First-principles data

Crystal & Symmetry & Theory & Mean atomic volume [Å³/atom] & observed \\
\hline
MnZn$_{4}$Te$_{4}$Se & I-4, #82 & r²SCAN+rVV10 & 27.4 & - \\
NiCd$_{15}$O$_{16}$ & Im-3m, #229 & HSE06 & 12.8 & - \\
Cu15Sn4 & I-43d & r2SCAN & 13.8 & - \\
LiAg2Al & Fm-3m & r²SCAN+rVV10 & 15.3 & volume 15.74 Å³/atom (diffraction) \\
Zn$_{2}$Pd$_{6}$Na & P4$_{2}$/mnm, #136 & r2SCAN & 14.9 & - \\
AlZr$_{2}$Si & Amm2, #38 & r2SCAN & 18.8 & - \\
USrBa$_{2}$O$_{6}$ & P2$_{1}$/c, #14 & r²SCAN+rVV10 & 17.2 & - \\
Fe$_{2}$ThSiC & Cmcm, #63 & r2SCAN & 14.9 & - \\